{"formula": "CsSnH", "sg": "Ama2", "xc": "r²SCAN+SOC", "calculated bandgap energy [eV]": 0.79}
{"formula": "W5Ta", "sg": "P-1", "xc": "DFT (PBEsol)", "DOS within ~0.4 eV of E_F [states/eV per atom]": 0.392}
{"formula": "rutile stannic oxide", "case": "-0.75% biaxial strain in the (100) plane", "experimental value": "unstrained SnO2 (rutile, P42/mnm): highest zone-centre phonon 777 cm⁻¹ (single crystal, B2g mode)", "xc": "DFT (PBEsol)", "remark": "without LO-TO splitting", "highest optical phonon frequency at Γ [cm⁻¹]": 738}
{"formula": "LaLuO3", "sg": "Pnma", "case": "+2% biaxial strain in the (001) plane, other dimensions held", "experimental value": "LaLuO3 (Pnma): optical gap 5.6 eV (at an unstated temperature, on a single crystal)", "xc": "ωB97X", "calculated bandgap energy [eV]": 11.17}
{"formula": "SrGeSeO6", "sg": "P312", "xc": "DD-r²SCANH", "calculated bandgap energy [eV]": 6.37}
{"formula": "MgZnSe2", "sg": "Pna21", "xc": "r²SCAN+D3(BJ)", "remark": "doubtful: it includes the strain energy of another functional's geometry", "E_f [eV per atom]": -1.13}
{"formula": "VHfI6", "sg": "P-31m", "xc": "r²SCAN+D3(BJ)", "remark": "not the ground state", "cell volume per atom [Å³/atom]": 37.9}
{"formula": "SnPt5P", "sg": "P4/mmm", "xc": "WC", "remark": "doubtful: it includes the strain energy of another functional's geometry", "E_f [eV per atom]": -0.41}
{"formula": "ScCo2Pb", "sg": "Fm-3m", "xc": "DFT (PBEsol)", "E_f [eV per atom]": -0.14}
{"formula": "GeHf3O8", "sg": "P2/m", "xc": "DFT (PBEsol)", "Debye temperature from elastic constants [K]": 517.0}
{"formula": "AlCsS2", "sg": "C2/c", "case": "+2.4% uniaxial strain along [010]", "xc": "TASK", "calculated minimum direct band gap [eV]": 5.792}
{"formula": "Mg2SSe", "sg": "P-4m2", "xc": "DD-RSH-CAM", "calculated bandgap energy [eV]": 4.57}
{"formula": "Cd4SnSeTe4", "sg": "R3m", "xc": "r2SCAN meta-GGA", "cell volume per atom [Å³/atom]": 35.7}
{"formula": "MoTiCN", "sg": "P31m", "case": "on the lattice of HfMoCN", "xc": "DFT (PBEsol)", "phonon-induced electrical resistivity parallel to the basal plane at 300 K [micro-ohm cm]": 150.7, "c-axis resistivity due to electron-phonon scattering at 300 K [micro-ohm cm]": 83.61, "λ_ep": 0.891, "mean free path of electrons at 300 K [nm]": 1.726}
{"formula": "ScTlF6", "sg": "R-3", "case": "+3.6% uniaxial strain along [0001], other dimensions held", "xc": "DFT (PBEsol)", "calculated bandgap energy [eV]": 4.07}
{"formula": "WMoHfC2", "sg": "R3m", "xc": "r2SCAN meta-GGA", "cell volume per atom [Å³/atom]": 12.6}
{"formula": "Fr2Mn2BrCl5", "sg": "Amm2", "case": "+0.8% uniaxial strain along [100]", "xc": "r²SCAN+rVV10", "remark": "not the ground state", "cell volume per atom [Å³/atom]": 29.5}
{"formula": "Zn2CuY3", "sg": "P4/mmm", "xc": "MACE-MPA-0 (machine-learned potential)", "frequency of the lowest Γ-point optical mode (negative values denote imaginary frequencies) [cm⁻¹]": 69.55}
{"formula": "Be5Zn", "sg": "F-43m", "xc": "HSE06 hybrid DFT", "cell volume per atom [Å³/atom]": 9.1}
{"formula": "Zn2BeSTe2", "sg": "P63mc", "case": "+3% biaxial strain in the (11-20) plane, other dimensions held", "xc": "DFT (PBEsol)", "calculated bandgap energy [eV]": 0.28}
{"formula": "wolframite-type nickel molybdate", "case": "+2% biaxial strain in the (010) plane", "xc": "SCAN+rVV10", "remark": "not the ground state", "net magnetic moment μ [μB per atom]": 0.33}
{"formula": "CrB4 (chromium tetraboride)", "sg": "Immm", "case": "+1.6% uniaxial strain along [100]", "xc": "MACE-MPA-0 (machine-learned potential)", "frequency of the lowest Γ-point optical mode (negative values denote imaginary frequencies) [cm⁻¹]": 364.2}
{"formula": "AlGaNAs", "sg": "P3m1", "case": "at 9 GPa", "xc": "HSE06 hybrid DFT", "cell volume per atom [Å³/atom]": 15.3}
{"formula": "CdAuNi2", "sg": "P4/mmm", "xc": "DFT (PBEsol)", "elastic stiffness constant C33 [GPa]": 170.0, "elastic stiffness constant C44 [GPa]": 102.7, "ν_H": 0.376, "longitudinal wave velocity of the polycrystalline aggregate [km s⁻¹]": 4.220, "transverse elastic wave velocity in the polycrystal [km s⁻¹]": 1.879, "Debye temperature from elastic constants [K]": 262.3}